Simulation summary

In experiments on CsPbBr3 (Pnma), the hole mass is 0.26 m_e (angle-resolved photoelectron spectroscopy). According to PBE+D3(BJ), cubic caesium lead bromide has a directionally averaged hole effective mass (harmonic mean) of 0.161 m0.

In the lab, GeS (Pnma) shows a hole mass of 1.59 m_e (orthorhombic layered, along b, 77 K, ARPES). According to GLLB-SC, orthorhombic GeS in Pnma (remark: doubtful) has a directionally averaged hole effective mass (harmonic mean) of 0.580 m0.

According to PBE+D3(BJ), poitevinite (H₂CuSO₅) (remark: doubtful) has a directionally averaged hole effective mass (harmonic mean) of 2.205 m0.

At the PBEsol level, GaAlCd₂Y₆S₁₄ in P3 (remark: doubtful) shows a directionally averaged hole effective mass (harmonic mean) of 0.810 m0.

At the r²SCAN level, Cd₄BeSe₂Te₃ in Cm shows a directionally averaged hole effective mass (harmonic mean) of 0.282 m0.

At the LDA (VWN) level, SnGeS₄ in P2/m (remark: doubtful) shows a directionally averaged hole effective mass (harmonic mean) of 0.762 m0.

At the PBE+D3 level, Zn₄SnCdMg₂O₈ in P1 shows a directionally averaged hole effective mass (harmonic mean) of 1.875 m0 and a MgCdZn₂O₄–MgSnZn₂O₄ mixing energy (P1 endmembers as reference) of -10.54 meV/atom.

According to PBEsol, Ti3SiO8 in C222 (remark: doubtful) has a directionally averaged hole effective mass (harmonic mean) of 2.691 m0.

According to r2SCAN+D3(BJ), Be2ZnCdSe3Te in Pmm2 (remark: doubtful) has a directionally averaged hole effective mass (harmonic mean) of 0.520 m0.

According to LDA, Cd2Mg5Zn3Te10 in Pm has a directionally averaged hole effective mass (harmonic mean) of 0.298 m0.

At the LDA+U level, HgZnCd₂Mg₂Te₆ in C2 shows a directionally averaged hole effective mass (harmonic mean) of 0.208 m0.

At the r2SCAN+D3(BJ) level, a free-standing 2D crystal of W₂SSe₃ in C2/m (1-layer slab) shows a directionally averaged hole effective mass (harmonic mean) of 0.423 m0.

At the PBE level, HfGeSi4N8 in I-4 (remark: doubtful) shows a directionally averaged hole effective mass (harmonic mean) of 2.286 m0.

At the r2SCAN+D3(BJ)-ATM level, Cu2InAlO4 in P-3m1 (remark: doubtful) shows a directionally averaged hole effective mass (harmonic mean) of 3.375 m0.

At the PBE level, Lu4ScGaAl2O12 in R3 shows a directionally averaged hole effective mass (harmonic mean) of 1.847 m0.

According to PBE+D3(BJ), GaInSe₃ in R3m has a directionally averaged hole effective mass (harmonic mean) of 0.687 m0, a shear modulus (VRH average) of 17.61 GPa, a Young's modulus (Voigt–Reuss–Hill average) of 45.39 GPa, an elastic stiffness constant C11 of 87.53 GPa and an elastic stiffness constant C12 of 30.72 GPa.

At the PBEsol level, AlInO₃ in R3c shows a directionally averaged hole effective mass (harmonic mean) of 2.707 m0, a shear modulus (VRH average) of 101.8 GPa, a Young's modulus (Voigt–Reuss–Hill average) of 257.2 GPa, an elastic stiffness constant C11 of 375.9 GPa, an elastic stiffness constant C12 of 155.3 GPa and an elastic stiffness constant C13 of 92.34 GPa.

According to RPBE+D3, Al₁₀GaInAs₁₂ in Amm2 has a directionally averaged hole effective mass (harmonic mean) of 0.243 m0.

At the PBE level, GaIn₂Al₃N₆ in P1 shows a directionally averaged hole effective mass (harmonic mean) of 0.521 m0, a shear modulus (VRH average) of 91.77 GPa, a Young's modulus (Voigt–Reuss–Hill average) of 232.2 GPa, a maximum zone-centre vibrational frequency of the computational cell of 684.3 cm^-1, an AlGaN₂–AlInN₂ mixing energy (Cm endmembers as reference) of -6.379 meV/atom and a ν (Hill average) of 0.265.

According to LDA, CdCl2 in R-3m (remark: doubtful) has a directionally averaged hole effective mass (harmonic mean) of 1.224 m0.

According to PBE, Zn₄Te₃Se in P-43m has a directionally averaged hole effective mass (harmonic mean) of 0.179 m0, a shear modulus (VRH average) of 23.49 GPa, a Young's modulus (Voigt–Reuss–Hill average) of 60.19 GPa, a maximum zone-centre vibrational frequency of the computational cell of 177.4 cm^-1 and a ZnTe–ZnSe mixing energy (F-43m endmembers as reference) of 15.82 meV/atom.

According to PBEsol, WIn₂Al₄O₁₂ in P1 (remark: doubtful) has a directionally averaged hole effective mass (harmonic mean) of 1.464 m0.

At the LDA level, a free-standing 2D crystal of GaInSe₂ in P3m1 (N = 2 layers) shows a directionally averaged hole effective mass (harmonic mean) of 1.889 m0.

At the WC level, HgCdRb₂F₆ in Fm-3m (remark: doubtful) shows a directionally averaged hole effective mass (harmonic mean) of 0.858 m0.